Computed values

compound, symmetry, system, experiment, functional, remark, result
C54 TiSi2, -, "ε_biax = +2% in the (010) plane, all other strains zero", unstrained TiSi2 (Fddd): resistivity = 16.9 μΩ cm (295 K), r2SCAN, -, electron-phonon resistivity at 300 K 13.0 μΩ-cm
CaGe2AsP, P2/m, -, -, SCAN+rVV10, doubtful: it includes the strain energy of another functional's geometry, ΔE_f -0.45 eV per atom
SnCdAg2STe3, Cm, -, -, LDA, doubtful: it includes the strain energy of another functional's geometry, ΔE_f -0.16 eV per atom
Cd3MgO4, P-43m, -, -, PET-OMAD-S (machine-learned potential), -, longitudinal wave speed c_L in a polycrystal 4.842 km/s; v_t (polycrystal) 1.981 km/s; θ_D^el 270.7 K
InAsO2, R-3m, -, -, PBEsol, -, θ_D^el 384.5 K
IrPS, P213, -, -, r2SCAN+rVV10, -, calculated minimum vertical band gap 2.656 eV
InHg2AgSe4, I-42m, "ε_biax = -3% in the (001) plane, all other strains zero", -, rev-vdW-DF2, without LO-TO splitting, highest-frequency Γ mode without LO–TO splitting 212 cm-1
SrGa2Ge2, P-3m1, -, -, SG4, -, average volume per atom 22.7 Å^3/atom
L10 PtNi, P4/mmm, -, "PtNi (disordered, Fm-3m): saturation moment per atom = 0.25 μB (disordered, vibrating sample magnetometer)", HSEsol, -, net magnetization 0.74 μ_B/atom
K3BiSe4, C2/m, on the lattice of Ag3BiSe4, -, SevenNet-0 (machine-learned potential), -, min. optical phonon freq. at Γ (imag. as negative) -53.19 cm-1
ZnHfTi2, I4/mmm, -, -, PBEsol, -, electron-phonon resistivity at 300 K 46.9 μΩ-cm
LaLu5Bi2O6, Cm, -, -, r2SCAN, -, average nearest-neighbor distance around La (CN = 4) 2.439 Å; average nearest-neighbor distance around Lu (CN = 4) 2.280 Å
VPt, P4/mmm, +3% biaxial strain in the (100) plane, -, r2SCAN, without LO-TO splitting, highest-frequency Γ mode without LO–TO splitting 190 cm-1
ZnK2Se2, Ibam, -, -, PET-OMAD-S (machine-learned potential), -, average volume per atom 28.7 Å^3/atom
VTaBa2N6, Amm2, -, -, PBEsol, doubtful: the cell and its end members may not have kept one structure, ΔE_mix vs. Cmcm BaVN3 and Cmcm BaTaN3 12.70 meV atom⁻¹
PoO2, Fm-3m, +1% isotropic strain within the (001) plane, unstrained PoO2 (Fm-3m): volume = 14.93 Å³/atom (diffraction), PBEsol, -, average volume per atom 13.7 Å^3/atom